triclinic Cu₇ZnAl₄ in P-1; r²SCAN; average volume per atom 12.6 Å3/atom
monoclinic Na₃ScI₄Br₂ in C2; r2SCAN+rVV10; average volume per atom 33.8 Å3/atom
LiGeVO5 in P21/m; r²SCAN; average volume per atom 12.0 Å3/atom
trigonal Pt₃P₂S₈ in P-3m1; r2SCAN+rVV10; average volume per atom 23.6 Å3/atom
wurtzite HgTe; r2SCAN+rVV10; average volume per atom 34.8 Å3/atom; vs experiment: HgTe (F-43m): volume 33.70 Å³/atom (diffraction)
tetragonal La₂InSn₂ in P4/mbm; r²SCAN; average volume per atom 30.5 Å3/atom
tetragonal Ag₅BiF₈ in I-4; r²SCAN; average volume per atom 14.0 Å3/atom
cubic CmPdBi in F-43m; r2SCAN+rVV10; average volume per atom 25.6 Å3/atom
AuO in I41/a; r²SCAN; average volume per atom 14.3 Å3/atom
ScNi3Ge2 in P6/mmm; r²SCAN; average volume per atom 13.9 Å3/atom
rhombohedral K₃La₃PaS₈ in R-3m; r2SCAN+rVV10; average volume per atom 30.2 Å3/atom
monoclinic C₁₂H₂₀Cl₂N₂O₂Pd in P2₁; r2SCAN+rVV10; average volume per atom 9.6 Å3/atom
monoclinic Ag₅SnSe₆ in C2/m; r²SCAN; average volume per atom 21.8 Å3/atom
Ag3NpF8 in I4/mmm; r²SCAN; average volume per atom 14.5 Å3/atom
tetragonal Pd₆ZnIn in P4/mmm; r²SCAN; average volume per atom 15.3 Å3/atom
trigonal HgGaSBr in P3m1; r2SCAN+rVV10; average volume per atom 26.6 Å3/atom
tetragonal HgBeSe₂ in P-4m2; r²SCAN; average volume per atom 22.7 Å3/atom
triclinic Rb₂Ni₂USe₄ in P-1; r2SCAN+rVV10; average volume per atom 25.3 Å3/atom
hexagonal Mg₂IrIn₃ in P6₃/mmc; r²SCAN; average volume per atom 21.0 Å3/atom
rhombohedral PrHBr₂ in R3m; r2SCAN+rVV10; average volume per atom 24.6 Å3/atom
cubic SrNiSi in P2₁3; r²SCAN; average volume per atom 20.7 Å3/atom
tetragonal NiCl₂F₂ in P4/mbm; r2SCAN+U+rVV10; average volume per atom 16.8 Å3/atom
NiB12H12 in C2/c; r2SCAN+rVV10; average volume per atom 9.2 Å3/atom
monoclinic Sn(BF₄)I in C2/m; r2SCAN+rVV10; average volume per atom 19.9 Å3/atom
Li6LaPd2 in P4/mmm; r²SCAN; average volume per atom 19.7 Å3/atom
tetragonal LaCuZnGa₂ in I-4m2; r²SCAN; average volume per atom 18.9 Å3/atom
tetragonal SrMg₂In₂ in P4/nmm; r²SCAN; average volume per atom 28.1 Å3/atom
Pt5TlSi in P4/mmm; r²SCAN; average volume per atom 16.2 Å3/atom
orthorhombic Ca₃LaTe₄ in Cmmm; r2SCAN+rVV10; average volume per atom 32.3 Å3/atom
tetragonal WNi₆Cu in P4/mmm; r²SCAN; average volume per atom 11.1 Å3/atom
monoclinic Ta₂SeS₂ in P2₁/m; r²SCAN; average volume per atom 18.9 Å3/atom
cubic V₆AlP in Pm-3; r²SCAN; average volume per atom 12.9 Å3/atom